formula; space group; case; observed; functional; calculated band gap [eV]
Pb3S2SnTe2; #156; 6 GPa; -; WC; 0.00
B4InN5; #44; 1.5 GPa; -; HSE06; 3.12
Zr4CSb2P; P-3m1; -; -; PBEsol; 0.00
As4Hg2PbSn; #121; -; -; TM; 0.00
B4Sc3; #71; -; -; HSE06; 0.00
GeNbZr; #139; -; -; PBEsol; 0.00
Ga2SeTe2; Imm2; at 2 GPa; Ga2SeTe2 (defect zincblende with ordered vacancy planes, F-43m) at ambient pressure: band gap 1.22 eV (optical transmission and reflectance); LDA; 0.60
ordered Sn0.5Si0.5O2; #65; strained +3% in shear between [001] and [010]; -; r²SCANh; 3.93
Ga7PSb6; #119; -; -; BEEF-vdW; 0.00
α-titanium; -; +2% [0001] uniaxial strain; unstrained Ti (P63/mmc): band gap 0 eV (a metal, no gap); PBEsol; 0.00
Ag2BaSSiTe3; #8; -; -; HSE06; 1.58
In4S2TeSe3; P1; -; -; HSE06; 1.85
MoSi; P4/nmm; -; -; r2SCAN; 0.00
AgAsCa; #216; at the lattice parameters of CaAgSb; -; vdW-DF-cx; 0.00
Bi2Br2CaCdS4; #12; -; -; MS-B86bl; 2.05
MgNiSi; #129; -; -; OFR2; 0.00